DFT results

AuAlSiSe4 (I-4) was studied in DFT-PBEsol, where its ΘD (elastic) equals 231.0 K. Ca3Hg2As4 (No. 12) was studied in DFT (LDA), where its E_form equals -0.94 eV atom⁻¹. Zr2PtIr3Si4 (P-4m2) (on the lattice of Zr2PtNi3Si4) was studied in DFT-r2SCAN, where its bulk modulus B equals 351 GPa. Within PBEsol+DMFT, Sc5RhZn4 (No. 123) is found to have a calculated band-gap energy of 0.00 eV. Within MACE-MPA-0 (machine-learned potential), NiAl2S4 (No. 12) is found to have a bulk modulus B of 76 GPa. Within MACE-MPA-0+D3(BJ) (machine-learned potential), CsRbPb2Br6 (No. 123) is found to have a min. optical phonon freq. at Γ (imag. as negative) of -35.18 cm⁻¹. Within DD-r2SCANH, RbCuWO4 (No. 82) (+1.5% equibiaxial strain in (001)) is found to have a calculated minimum direct band gap of 4.654 eV. cubic Nb3Sn (-1% equibiaxial strain in (110)) was studied in DFT-HSE06, where its strain energy Es equals -6.032 meV atom⁻¹ and its half-trace of the in-plane stress tensor (compression negative) equals -0.720 GPa. Within DFT-HSE06, epsilon-FeSi (P213) (+3% uniaxial strain along [110], other dimensions held) is found to have a calculated minimum direct band gap of 1.512 eV, a strain energy Es of 13.76 meV atom⁻¹ and a σ (uniaxial, tension positive) of 13.71 GPa. Experimentally, unstrained FeSi (P213) has a smallest direct gap of 0.08 eV (single crystal, 4.2 K, infrared reflectivity and THz spectroscopy). Within DFT-PBEsol, BaCO3 (No. 59) (remark: doubtful) is found to have an orientationally averaged effective hole mass (harmonic average) of 2.023 mₑ. LiNbFeSn (No. 216) (+0.5% equibiaxial strain in (001)) was studied in DFT-HSE06, where its cell volume per atom equals 14.1 A^3/atom. MnWP2 (No. 194) was studied in DFT-PBEsol, where its net magnetization equals 0.38 Bohr magnetons per atom. Within DFT-PBEsol, KCoF3 (No. 123) (-0.75% uniaxial deformation along [001]) is found to have a cell volume per atom of 13.0 A^3/atom. When unstrained KCoF3 (Pm-3m) is measured, the volume is 13.49 Å³/atom (diffraction). KGdTe2 (No. 166) was studied in CAM-B3LYP, where its net magnetization equals 1.75 Bohr magnetons per atom. tetragonal zircon BiVO4 (No. 141) (+0.8% equibiaxial strain in (100)) was studied in DFT-PBEsol, where its cell volume per atom equals 14.4 A^3/atom. When unstrained BiVO4 (I41/amd) is measured, the volume is 14.63 Å³/atom (diffraction). Within DFT-r2SCAN, SrN6 (No. 11) (+1.5% uniaxial deformation along [100]) is found to have a lattice parameter a of 5.384 Å, a b of 4.016 Å, a c-axis length of 9.426 Å, a mass density of 2.832 g/cc, a mean distance to the closest neighbouring atom of 1.393 Å and a shortest Sr–neighbor distance in the first coordination shell of 2.701 Å. Measurements on unstrained SrN6 (Fddd) find a density of 2.73 g/cm³. Within N12, MgNi8 (No. 139) (FM ordering) is found to have a net magnetization of 0.35 Bohr magnetons per atom. Within SG4, Hg2Al2SeTe3 (No. 5) (remark: doubtful: it relaxed to a cell whose proportions differ from the given one's by over 8%) is found to have a D(E) averaged from about 0.2 eV below to about 0.2 eV above EF of 0.245 states/eV per atom. LaCN2Cl (No. 11) (-1.2% equibiaxial strain in (001)) was studied in vdW-DF, where its calculated minimum direct band gap equals 3.597 eV. Within DFT (LDA), Tl2SnCl6 (Fm-3m) (-1.5% biaxial strain in the (001) plane) is found to have a calculated minimum direct band gap of 1.788 eV. Within DFT-PBEsol, CrCu3 (No. 59) (remark: not the ground state) is found to have a mass density of 8.383 g/cc, a mean distance to the closest neighbouring atom of 2.529 Å, a lattice parameter a of 4.218 Å, a b of 5.134 Å, a c-axis length of 4.439 Å and a ⟨d⟩ from the Cu site to its 12 NNs of 2.570 Å. greenockite (CdS) (input structure: wurtzite (B4)) was studied in WC (remark: doubtful: it includes the strain energy of another functional's geometry), where its energy per atom referenced to the P3m1 structure equals -2.04 meV atom⁻¹. Within PET-OMat-S (machine-learned potential), NbCo2Pt (No. 225) (remark: without LO-TO splitting) is found to have a highest-frequency Γ mode without LO–TO splitting of 170 cm⁻¹. Ba6Sr5CaMg4 (C2/m) (-1% biaxial strain in the (010) plane) was studied in DFT-r2SCAN, where its cell volume per atom equals 49.0 A^3/atom. Within OFR2, Ca2MnCrF10 (No. 2) (at a pressure of 6 GPa) is found to have a net magnetization of 0.50 Bohr magnetons per atom. TiRuFeAl (No. 216) was studied in DFT-PBEsol, where its lattice parameter a equals 5.911 Å, its mass density equals 7.454 g/cc and its mean distance to the closest neighbouring atom equals 2.560 Å. Within SevenNet-0 (machine-learned potential), La2MnPd3P4 (P-4m2) (remark: not the ground state) is found to have an E_form of -0.94 eV atom⁻¹. Within DFT-PBEsol, NaLa2TlS4 (No. 10) is found to have an orientationally averaged effective hole mass (harmonic average) of 0.386 mₑ. NbV2Sn (No. 40) was studied in DFT-r2SCAN, where its E_form equals -0.11 eV atom⁻¹. C18H4F4N4S4 (P-1) (at 2 GPa) was studied in rVV10 (remark: doubtful: the cell isn't fully relaxed), where its conduction-band effective mass equals 0.82 mₑ. Within PET-OMAD-S (machine-learned potential), Rb2SnClBr5 (I4mm) (remark: without LO-TO splitting) is found to have a highest-frequency Γ mode without LO–TO splitting of 274 cm⁻¹. BaAg2Pd (No. 63) (+0.8% equibiaxial strain in (100)) was studied in DFT-PBEsol, where its D(E) averaged from about 0.2 eV below to about 0.2 eV above EF equals 0.376 states/eV per atom, its strain energy Es equals 0.371 meV atom⁻¹ and its half-trace of the in-plane stress tensor (compression negative) equals 0.449 GPa.